{"compound": "CsGeI3", "space_group": "R3m", "method": "GGA-PBEsol", "computed smallest valence-to-conduction band gap at the same k-point [eV]": 0.381, "experiment": "band gap 1.74 eV (300 K, band-edge photoluminescence peak)"}
{"compound": "CdSnO₂", "space_group": "P4/nmm, No. 129", "system": "at a pressure of 3 GPa", "method": "GLLB-SC", "computed smallest valence-to-conduction band gap at the same k-point [eV]": 1.838}
{"compound": "Cd₃ZnS₄", "space_group": "P4̄3m, No. 215", "system": "+1% (001) biaxial strain", "method": "HSE06@PBE", "computed smallest valence-to-conduction band gap at the same k-point [eV]": 2.254}
{"compound": "PZT 50/50", "space_group": "Pmm2, No. 25", "method": "GGA-PBE", "computed smallest valence-to-conduction band gap at the same k-point [eV]": 2.438}
{"compound": "WSSe", "system": "2D sheet", "method": "GFN1-xTB (tight binding)", "computed smallest valence-to-conduction band gap at the same k-point [eV]": 2.115}
{"compound": "InAl₃Sb₄", "space_group": "Amm2, No. 38", "method": "HSE06@PBE", "computed smallest valence-to-conduction band gap at the same k-point [eV]": 1.354}
{"compound": "zinc-blende ZnSe", "method": "GW (G0W0 from PBEsol)", "computed smallest valence-to-conduction band gap at the same k-point [eV]": 2.331, "experiment": "band gap 2.7 eV (p-type)"}
{"compound": "W₂SeTe₃", "system": "2D sheet", "method": "DFT-LDA", "computed smallest valence-to-conduction band gap at the same k-point [eV]": 1.286}
{"compound": "KScZr₂O₆", "space_group": "P4/mmm, No. 123", "method": "GGA-PBE", "computed smallest valence-to-conduction band gap at the same k-point [eV]": 1.982}
{"compound": "Al₈Te₂Se₅S", "space_group": "Pm, No. 6", "method": "HSE", "computed smallest valence-to-conduction band gap at the same k-point [eV]": 1.657}
{"compound": "SnAs₂S₄", "space_group": "Pnma, No. 62", "method": "GGA-PBEsol", "computed smallest valence-to-conduction band gap at the same k-point [eV]": 0.725}
{"compound": "WSeTe", "system": "2D sheet, lattice parameters set to TiSeTe values", "method": "GGA-PBE", "computed smallest valence-to-conduction band gap at the same k-point [eV]": 0.745}
{"compound": "Hf₃ZrO₈", "space_group": "P4̄2m, No. 111", "system": "under uniaxial strain of +2% in the [001] direction", "method": "GGA-PBEsol", "computed smallest valence-to-conduction band gap at the same k-point [eV]": 4.499}
{"compound": "quartz-type germanium oxide", "method": "GW (G0W0 from PBE)", "computed smallest valence-to-conduction band gap at the same k-point [eV]": 6.025, "experiment": "band gap 6.6 eV (hexagonal, quartz type)"}
{"compound": "wurtzite zinc(II) oxide", "space_group": "P6₃mc, No. 186", "system": "under uniaxial strain of -0.5% in the [112̄0] direction", "method": "GGA-PBEsol", "computed smallest valence-to-conduction band gap at the same k-point [eV]": 0.670, "experiment": "unstrained ZnO (P63mc): band gap 3.3 eV (298 K)"}
{"compound": "GeSi₃O₈", "space_group": "P3, No. 143", "system": "under uniaxial strain of -0.8% in the [0001] direction", "method": "HSE06+D3(BJ)", "computed smallest valence-to-conduction band gap at the same k-point [eV]": 6.671}